DFT results

According to r2SCAN+U, Ni2Pd3Au2O8 [P-1] (remark: the magnetic order is undecided) has a maximum local moment m_max of 1.74 Bohr magnetons, a saturation magnetisation μ_0M_s of 0.11 T and an energy by which FM order is favored over the best competing order of 0.0 meV per magnetic atom. At the r2SCAN meta-GGA level, LuYNi2 [Pmc21] shows a net spin moment of 0.00 μ_B/atom. At the r2SCAN+U level, Na3Fe6O10 [P1] shows a density of 4.57 g/cm³ and a formation energy ΔEcp relative to the most competing phases of 51 meV/atom. According to r2SCAN+rVV10, Ho2LuScS6 [R3] has a cell volume per atom of 24.2 Å³/atom. According to r2SCAN meta-GGA, Zr2O(PO4)2 [C2/m] has a net spin moment of 0.00 μ_B/atom. At the r2SCAN+U level, Cs3NiCl5 [P63/mcm] shows a density of 3.71 g/cm³ and a formation energy ΔEcp relative to the most competing phases of 117 meV/atom. According to r2SCAN+rVV10, La2O2Br [R-3m] has an enthalpy of formation of -3.13 eV per atom. According to r2SCAN meta-GGA, Li3Mg2CuTl [R3m] has a calculated VBM–CBM gap of 0.00 eV. According to r2SCAN meta-GGA, SrSc2ThO6 [P4/mmm] has a net spin moment of 0.00 μ_B/atom. According to DFT (PBE), YbPt [Pm-3m] has a cell volume per atom of 21.0 Å³/atom. In experiments on YbPt (Pnma), the volume is 20.63 Å³/atom (diffraction). At the r2SCAN+rVV10 level, PtPb2 [Fm-3m] shows a shear modulus G of 16 GPa and an elastic modulus of 44 GPa. According to r2SCAN+U, Mn2RuSbO6 [P1] has an enthalpy of formation of -1.66 eV per atom. According to vdW-DF-cx, 2H-LiNbSe2 has a net spin moment of 0.00 μ_B/atom. According to r2SCAN+rVV10, Cs2HgZnF6 [Fm-3m] has a net spin moment of 0.00 μ_B/atom. According to DFT (PBE), α-quartz SiO2 [P3221] has an enthalpy of formation of -2.77 eV per atom. Experiment gives SiO2 (P3221) a formation enthalpy of -217.5 kcal/mol (quartz, 298 K). At the r2SCAN+rVV10 level, Cs2GeF6 [Fm-3m] shows an αV KT (r2SCAN, 300 K) of 2.61 MPa/K. At the r2SCAN+rVV10 level, KBaBiCl6 [P31c] shows an enthalpy of formation of -2.07 eV per atom. According to DFT (PBE), CeRe4Al2 [Cmmm] has a maximum local moment m_max of 0.34 Bohr magnetons, a saturation magnetisation μ_0M_s of 0.00 T, a Fermi-level spin polarization magnitude of 0.0 % and an energy by which FM order is favored over the best competing order of -1 meV per magnetic atom. At the r2SCAN+U+rVV10 level, TiCl3 [C2/c] shows a calculated smallest direct gap of 1.35 eV. At the r2SCAN meta-GGA level, Ag2FeSnSe4 [I-42m] shows an enthalpy of formation of -0.31 eV per atom. Experiment gives Ag2FeSnSe4 (phase not stated) a formation enthalpy of -251.8 kJ/mol (298 K, EMF of galvanic cells). According to r2SCAN+U+rVV10, MnClF2 [I4/mcm] has a calculated VBM–CBM gap of 0.00 eV. At the the learned potential PET-MAD, at its own relaxed structure and not DFT's level, MgAu5Sb [P4/mmm] shows a MLIP-relaxed volume of 19.79 Å³/atom, an E_f (MLIP energies, MLIP-relaxed geometries) of -0.176 eV per atom and a MLIP energy above competing phases (MLIP-relaxed structures) of 65 meV/atom. At the r2SCAN meta-GGA level, Fe2Co2B3P [P21/m] shows a density of 7.01 g/cm³, a formation energy ΔEcp relative to the most competing phases of 107 meV/atom, a cohesive energy of the solid of 5.32 eV per atom and a D(EF) of 0.36 per eV per atom. According to HSE06 hybrid DFT, ZnBe4S5 [P3m1] has a calculated VBM–CBM gap of 3.55 eV. According to HSE06 hybrid DFT, RbClO4 [Pnma] has a net spin moment of 0.00 μ_B/atom. At the r2SCAN+D4 level, (PH4)(H2PO2) [Cmme] shows a cell volume per atom of 9.2 Å³/atom. According to r2SCAN meta-GGA, LiNi2H3 [P-3m1] has an enthalpy of formation of -0.15 eV per atom. At the r2SCAN meta-GGA level, NaMnO2 [I41/a] shows a density of 4.34 g/cm³, a formation energy ΔEcp relative to the most competing phases of 60 meV/atom and a cohesive energy of the solid of 4.51 eV per atom. When NaMnO2 (β, Pmmn) is measured, the density is 4.2 g/cm³. According to r2SCAN meta-GGA, Pb4MgTi2WO12 [I4/mmm] has a cell volume per atom of 12.5 Å³/atom. According to r2SCAN+U, Fe3RuV2O12 [Cc] has an enthalpy of formation of -1.80 eV per atom. At the r2SCAN meta-GGA level, La2ScGe2 [P4/mbm] shows a maximum local moment m_max of 0.20 Bohr magnetons, a saturation magnetisation μ_0M_s of 0.05 T, a Fermi-level spin polarization magnitude of 13 % and an energy by which FM order is favored over the best competing order of 8 meV per magnetic atom. According to r2SCAN meta-GGA, NaCaPuF6 [P3] has a cell volume per atom of 13.0 Å³/atom.